First-principles data

Task: estimate the revTPSS result for V2Re3CoGa2 in R3m.
Answer: D(E) averaged from about 0.2 eV below to about 0.2 eV above EF 0.608 states/eV per atom

Task: estimate the SCAN result for Hf3N4Ti in Pm-3m, No. 221 (biaxially strained by +3% in the (001) plane).
Answer: D(E) averaged from about 0.2 eV below to about 0.2 eV above EF 0.389 states/eV per atom

Q: What does PW91 give for HfZr2TiSi4 in Pmm2?
A: The D(E) averaged from about 0.2 eV below to about 0.2 eV above EF is 0.416 states/eV per atom.

Task: estimate the AM05 result for RuIr in P-6m2.
Answer: D(E) averaged from about 0.2 eV below to about 0.2 eV above EF 0.954 states/eV per atom and mean carrier speed at the Fermi energy 5.129 10⁵ m/s

Task: estimate the PBEsol result for AlB2-type B2Y in P6/mmm, No. 191.
Answer: D(E) averaged from about 0.2 eV below to about 0.2 eV above EF 0.330 states/eV per atom and mean carrier speed at the Fermi energy 6.015 10⁵ m/s

Q: What does r2SCAN give for Ba2O6RuTi in P4/mmm, No. 123 (biaxially strained by -1% in the (001) plane)?
A: The D(E) averaged from about 0.2 eV below to about 0.2 eV above EF is 0.136 states/eV per atom, the electron spin polarization in an energy window around EF is -59.67 % and the largest atomic spin magnetic moment is 1.372 μ_B.

Task: estimate the r2SCAN result for TiRh2Al in P4/mmm.
Answer: D(E) averaged from about 0.2 eV below to about 0.2 eV above EF 0.782 states/eV per atom and mean carrier speed at the Fermi energy 3.079 10⁵ m/s

Q: What does SCAN give for ZrWTe8 in P422?
A: The D(E) averaged from about 0.2 eV below to about 0.2 eV above EF is 0.263 states/eV per atom.

Q: What does PBE give for MnReSb2Yb in P3m1, No. 156 (at 1 GPa) (remark: 4f moments left out)?
A: The D(E) averaged from about 0.2 eV below to about 0.2 eV above EF is 0.473 states/eV per atom, the electron spin polarization in an energy window around EF is 49.31 % and the largest atomic spin magnetic moment is 2.532 μ_B.

Task: estimate the r2SCAN result for FeNbTe4 in P2/m, No. 10.
Answer: D(E) averaged from about 0.2 eV below to about 0.2 eV above EF 0.570 states/eV per atom, electron spin polarization in an energy window around EF 2.72 % and largest atomic spin magnetic moment 2.485 μ_B

Q: What does WC give for Ta4B3 in R3m?
A: The D(E) averaged from about 0.2 eV below to about 0.2 eV above EF is 0.498 states/eV per atom.

Task: estimate the PBE result for C1b MnPtSb.
Answer: D(E) averaged from about 0.2 eV below to about 0.2 eV above EF 0.301 states/eV per atom, mean carrier speed at the Fermi energy 7.114 10⁵ m/s, electron spin polarization in an energy window around EF 67.71 % and largest atomic spin magnetic moment 3.783 μ_B
Experiment gives it an ordered moment of 4.02 μB (for Mn, XMCD sum rules).